First-principles data

germanium carbide (space group R3̄m), +1% uniaxial strain parallel to [11̄00]; DFT-LDA; orientationally averaged effective hole mass (harmonic average) 0.315 m₀
rock-salt ScS (space group Fm-3m), +2.25% uniaxial strain along [110], other dimensions held; r²SCAN; calculated band gap 0.00 eV; vs lab value: unstrained ScS (Fm-3m): band gap = 0 eV (metallic, no gap)
TiAgNiAl (space group P4mm); GGA-PBEsol (remark: doubtful); total magnetic moment per atom 0.10 μB per atom
zinc-blende aluminum phosphide (space group F4̄3m), ε_biax = -1.2% in the (001) plane; GGA-PBEsol; V/N 20.2 Å3/atom
sphalerite zinc telluride; GW (G0W0 from PBE); calculated band gap 2.28 eV; vs lab value: band gap = 2.39 eV (2 K)
NaNCO (space group R3m); GGA-PBEsol; average electron effective mass 0.65 m₀
cubic Laves phase Mo₂Zr; GGA-PBEsol; K0 203 GPa; vs lab value: bulk modulus = 200.4 GPa (C15, sample with 5% Mo second phase, 0.7% porosity, ultrasonic velocities)
hcp hafnium (space group P6₃/mmc); GGA-PBE; lowest zone-center optical phonon frequency (negative if imaginary) 81.68 cm⁻¹
hexagonal close-packed yttrium; MEAM (force field); lowest zone-center optical phonon frequency (negative if imaginary) 97.84 cm⁻¹
B2 ruthenium monosilicide; r²SCAN; V/N 12.4 Å3/atom
zircon-type lutetium orthovanadate (space group I4₁/amd); WC; average electron effective mass 1.07 m₀
InAgAu (space group F4̄3m); GGA-PBEsol; intrinsic resistivity at 300 K 11.2 micro-ohm cm